Computed values

crystal & symmetry & system & functional & theoretical bandgap [eV] & experimental value \\
\hline
indium scandium aluminum nitride InScAl₂N₄ & P3m1, no. 156 & - & HSE & 2.68 & - \\
Ga2TeSe & R-3m & -1% biaxial strain in the (11-20) plane & GGA-PBE & 0.00 & GaTe0.5Se0.5 (alloy, monoclinic, C2/m): band gap = 1.8 eV (nanostructure, photoluminescence) \\
rock-salt RbCl & Fm-3m & at 3 GPa & GW (G0W0@LDA) & 8.09 & RbCl (rocksalt, Fm-3m) at ambient pressure: band gap = 8.2 eV (80 K, direct, Γ15(3/2)-Γ1 interband threshold, optical absorption) \\
NdGa & Cmcm & +1% biaxial strain in the (010) plane & GGA-PBE & 0.00 & - \\